When Co3O4 (Fd-3m) is measured, the ordered moment is 3.26 μB (spinel, powder, for Co, 4.2 K, neutron diffraction). Within DFT (LDA), Co3O4 [Fd-3m] is found to have a largest spin moment on one atom of 2.072 μB. FePtGe2 [P21] (+1.2% biaxial strain in the (001) plane) was studied in WC, where its largest spin moment on one atom equals 1.627 μB. Within PBE+U, CsCrF5 [Pmc21] is found to have a largest spin moment on one atom of 2.020 μB. Cd4MnS5 [R3m] (-2% biaxial strain in the (0001) plane) was studied in LDA+U, where its largest spin moment on one atom equals 4.452 μB. Within DFT (LDA), TiHf2NbO8 [Pmmm] (remark: doubtful: the smearing may have much effect on the result) is found to have a largest spin moment on one atom of 0.000 μB. Within PBEsol0, scandium bismuth iron oxide (ScBi2FeO6) [R3] (shear strain of +4.5% between the [11-20] and [0001] directions) (remark: not the ground state) is found to have a largest spin moment on one atom of 3.966 μB. lanthanum iron oxide (La8Fe4O17) [C2] was studied in PBE+U, where its largest spin moment on one atom equals 4.220 μB. Within PBE+U, Cs4K2Mn2O5 [C2/m] is found to have a largest spin moment on one atom of 4.420 μB. VSn2S6 [P-3m1] (at 3 GPa) was studied in HSEsol, where its largest spin moment on one atom equals 1.282 μB. As2CoAlO6 [Pmm2] was studied in DFT (LDA), where its largest spin moment on one atom equals 2.797 μB. vanadium molybdenum telluride (VMoTe4) [P-6m2] (at the lattice parameters of WMoTe4) was studied in rev-vdW-DF2, where its largest spin moment on one atom equals 0.867 μB. Within RPBE, Ba2FeNbO6 [I4/mmm] is found to have a largest spin moment on one atom of 4.055 μB and an energy relative to the P4/mmm order with 33% unlike pairs of -17.76 meV/atom. Within rev-vdW-DF2, Mn2PCl [P4mm] (at the lattice parameters of Mn2AsCl) is found to have a largest spin moment on one atom of 3.440 μB. potassium sodium manganese oxide (K2Na6Mn5O10) [Cm] was studied in PBE+U, where its largest spin moment on one atom equals 3.650 μB. Within PBE+U, gadolinium nickel antimonide (Gd3Ni3Sb4) [Fdd2] is found to have a largest spin moment on one atom of 6.920 μB. barium vanadium niobium oxide (Ba2VNbO6) [P4/mmm] was studied in DFT (LDA) (remark: doubtful), where its largest spin moment on one atom equals 0.000 μB. lead nickel niobium oxide (Pb3NiNb2O9) [Cm] was studied in PBE+U, where its largest spin moment on one atom equals 1.800 μB. BaSb2Co2O7 [C2] was studied in DFT-r2SCAN, where its largest spin moment on one atom equals 2.850 μB. Within DFT (LDA), hafnium tungsten vanadium oxide (HfWV2O8) [Cmmm] (alternating spin-up and spin-down (001) planes) is found to have a largest spin moment on one atom of 1.317 μB. Cr4Ir2O9F2 [C2/m] was studied in PBE+U, where its largest spin moment on one atom equals 2.850 μB. potassium chromium oxide (K5Cr8O16) [P-1] was studied in PBE+U, where its largest spin moment on one atom equals 2.940 μB. Experimentally, GdB6 (Pm-3m) has an ordered moment of 6.9 μB (for Gd, by neutron diffraction). gadolinium hexaboride [Pm-3m] was studied in DFT (LDA), where its largest spin moment on one atom equals 6.694 μB. In experiments on LiFePO4 (olivine, Pnma), the ordered moment is 3.93 μB (single crystal, for Fe, 10 K, single-crystal neutron diffraction). LiFePO4 [R-3] was studied in DFT-PBE (remark: not the ground state), where its largest spin moment on one atom equals 3.500 μB. In the lab, BaMnO3 (P63/mmc) at ambient pressure shows an ordered moment of 1.31 μB (for Mn, 1.7 K, neutron powder diffraction). 2H-barium manganese trioxide [P63/mmc] (P = 1.5 GPa) was studied in DFT-PBEsol (remark: not the ground state), where its largest spin moment on one atom equals 2.679 μB. MnCr2O4 [I41md] was studied in DFT-r2SCAN, where its largest spin moment on one atom equals 4.373 μB. Within DFT-r2SCAN, vanadium thallium oxide (V4TlO8) [P1] is found to have a largest spin moment on one atom of 1.680 μB. Mo4GaSe4S4 [Cm] (-0.75% uniaxial strain along [001]) was studied in DFT-PBEsol, where its largest spin moment on one atom equals 0.140 μB, its energy relative to the unstrained cell equals 0.328 meV/atom and its uniaxial stress, positive in tension equals -0.951 GPa. Measurements on AgCrS2 (R3m) find an ordered moment of 2.66 μB (for Cr, 1.5 K, neutron powder diffraction). AgCrS2 [R3m] was studied in DFT-PBEsol, where its largest spin moment on one atom equals 2.621 μB. Pr2O3 [P-3m1] (-0.5% uniaxial strain along [0001]) was studied in DFT-HSE06, where its largest spin moment on one atom equals 1.892 μB. thallium iron titanium oxide (TlFeTiO4) [Pnma] was studied in DFT-r2SCAN, where its largest spin moment on one atom equals 4.090 μB. TiTaO4 [P-4m2] was studied in DFT-HSE06, where its largest spin moment on one atom equals 0.702 μB. Within DFT-r2SCAN, LiHgNiF6 [P-31c] is found to have a largest spin moment on one atom of 2.190 μB.